Computed values

When AlSb (F-43m) is measured, the volume is 28.86 Å³/atom (diffraction). With PBEsol, we obtain for wurtzite AlSb (P6₃mc, No. 186) a volume of 29.3 Å³/atom. In experiments on bulk Na2PdC2 (P-3m1), the smallest direct gap is 2.09 eV (powder, diffuse reflectance). With PBE, we obtain for the (11-20) surface of Na2PdC2 (P-3m1) (8.9 Å film) a theoretical band gap of 0.70 eV. With PBE, we obtain for a neutral Mg-site vacancy (site 2 of 2) in ordered Mg₀.₇₅Cd₀.₂₅F₂ (P2/m, No. 10) (supercell size: 24 atoms, reference: pure elements) (remark: doubtful: it includes the strain energy of another functional's geometry) a formation energy of 12.86 eV. Calculations on a (110) slab of Rb₄HCl₃ (P4/mmm, No. 123) (9.7 Å thick) with PBEsol yield an ionization energy of 3.87 eV. As measured, bulk NiAl3 (Pnma) has a band gap of 0 eV (metallic, no gap). Calculations on a (010) slab of NiAl₃ (C2/m, No. 12) (4.2 Å thick) with WC yield a theoretical band gap of 0.00 eV. Calculations on a (112̄0)-oriented slab of TaN (with a thickness of about 9 Å) with HSE06 (remark: doubtful: this k-mesh is coarse for a metal) yield a work function of 4.64 eV. Calculations on the (11-20) surface of InBNP (P3m1) (6.8 Å film) with PBE yield an electron affinity of 4.35 eV. With r²SCAN, we obtain for VTaC₂ (R3̄m, No. 166) a volume of 10.1 Å³/atom. Calculations on a (110) film of TiFe (about 12 Å thick, with Zn for the outermost Fe) with PBEsol yield a density of states within about 0.2 eV of the Fermi level of 0.771 states/eV per atom. Calculations on ZrSnSe4 (P2/m) with LDA yield a density of states within about 0.2 eV of the Fermi level of 0.264 states/eV per atom. With LDA, we obtain for Fe substituting for Mo in 2H-MoS2 (P63/mmc) (1 in 8) a largest spin moment on one atom of 1.658 μB. With PBE, we obtain for substitutional Pd on the Ni site in CoPt₂NiSi₄ (Pm, No. 6) (site fraction 1/4) a lattice constant a of 5.364 Å, a lattice constant b of 3.479 Å, a lattice constant c of 5.930 Å, a mean distance from the doped site to its 10 nearest neighbours of 2.622 Å and a change in volume per atom of 1.287 %.